Simulation summary

IrO2 (P42/mnm) was studied in optB88-vdW, where its volume equals 11 Å³ per atom. Experimentally, IrO2 (P42/mnm) has a volume of 10.68 Å³/atom (diffraction).